Calculated properties

| compound | symmetry | system | functional | calculated bandgap energy [eV] | measured |
|---|---|---|---|---|---|
| ilmenite-type CuVO3 | R-3 | - | DD-RSH-CAM | 2.10 | - |
| CsCaCO3F | P-6m2 | on the lattice of CsPbCO3F | HSE06 | 5.74 | - |
| Cu3AlS4 | I-42m | +2.25% uniaxial strain along [001] | HSE06 | 0.00 | - |
| WC-type zirconium monosulfide | P-6m2 | +2% biaxial strain in the (10-10) plane, other dimensions held | LDA | 0.00 | unstrained ZrS (NaCl type, Fm-3m): band gap 0 eV (a metal, no gap) |
| SrZn2GaSi | I4mm | +2.4% uniaxial strain along [100] | HSE12s | 0.00 | - |
| Zr2Ni2GeSi | P4mm | - | PBEsol+DMFT | 0.00 | - |
| Cs2KNaOI2 | Immm | +2.4% biaxial strain in the (001) plane | HSE06 | 2.66 | - |
| TaHfMoS6 | P3m1 | on the lattice of TaTiMoS6 | HSE06+D3(BJ) | 0.00 | - |
| InAl2BP4 | R3m | - | sX-LDA | 0.38 | - |
| KNaAu2S2 | Amm2 | - | GW (G0W0 from HSE06) | 3.25 | - |
| CoPt3 | C2/m | +2.4% biaxial strain in the (001) plane | LDA | 0.00 | - |
| HgPbZn3S3Te2 | Cm | - | r2SCAN+rVV10 | 1.24 | - |
| Sn2HfF8 | C2/m | - | HSE06 | 5.07 | - |
| Si4CGe3 | Amm2 | at 3 GPa | GFN1-xTB (tight binding) | 0.00 | - |
| Rb2PdF5 | P4/mmm | at 5 GPa | HSE12s | 0.00 | - |
| titanium diselenide | Fd-3m | - | HSE06 | 0.00 | TiSe2 (1T, normal state (1x1x1), P-3m1): band gap 0.08 eV (300 K, ARPES) |